{"compound": "hcp Zr", "system": "-3% equibiaxial strain in (10-10)", "method": "PBE", "volume per atom [Å³/atom]": 23, "experiment": "unstrained Zr (P63/mmc): volume 23.28 Å³/atom (diffraction)"}
{"compound": "LaY2LuO6", "space_group": "Cm", "system": "+1.5% equibiaxial strain in (100)", "method": "PBE", "m_e* [m0]": 1.29}
{"compound": "MoN2", "space_group": "P63/mmc", "method": "AM05", "shear modulus (VRH average) [GPa]": 217.6, "VRH-averaged elastic modulus E [GPa]": 540.8, "C11 [GPa]": 546.4, "C12 [GPa]": 186.9, "C13 [GPa]": 201.4}
{"compound": "TaVS5", "space_group": "I4mm", "system": "at 1 GPa", "method": "PBE", "volume per atom [Å³/atom]": 31}
{"compound": "VFeN2", "space_group": "P-4m2", "method": "PBE", "remark": "doubtful: it includes the strain energy of another functional's geometry", "E_form [eV/atom]": -0.4}
{"compound": "Ba2CuO2Cl", "space_group": "R-3m", "system": "+1% equibiaxial strain in (0001)", "method": "PBEsol", "volume per atom [Å³/atom]": 24, "experiment": "unstrained Ba2CuO2Cl (R-3m): volume 24.99 Å³/atom (diffraction)"}
{"compound": "Ag2CoP2O7", "space_group": "C2/c", "method": "PBE+U", "E_form [eV/atom]": -1.9}
{"compound": "L12 Pt3Ga", "space_group": "Pm-3m", "method": "PET-MAD-S 1.6 (machine-learned potential)", "polycrystalline P-wave velocity [km s⁻¹]": 4.088, "aggregate shear-wave velocity V_S [km s⁻¹]": 1.928, "Debye temperature Θ_D from the average sound velocity [K]": 262.3}
{"compound": "Zn3S2Se", "space_group": "P3m1", "system": "external pressure of 3 GPa", "method": "PBE0", "computed band gap [eV]": 3.7}
{"compound": "Ag", "space_group": "R-3m", "system": "-1.5% [1-100] uniaxial strain", "method": "SCC-DFTB (tight binding)", "D(E) averaged from about 0.2 eV below to about 0.2 eV above E_F [states/eV per atom]": 0.342, "Fermi-surface average of v_F [10⁵ m/s]": 11.26, "energy difference ΔE with respect to the unstrained lattice [meV per atom]": 0.697, "tension-positive uniaxial stress [GPa]": -0.632}
{"compound": "TaTiS3Te", "space_group": "P3m1", "system": "lattice fixed to that of TaMoS3Te", "method": "PBE+D3(BJ)", "D(E) averaged from about 0.2 eV below to about 0.2 eV above E_F [states/eV per atom]": 0.709}
{"compound": "Li4V3Mn3O12", "space_group": "F222", "method": "PBE+U", "a [Å]": 5.833, "unit cell dimension b [Å]": 8.909, "unit-cell edge length c [Å]": 17.44}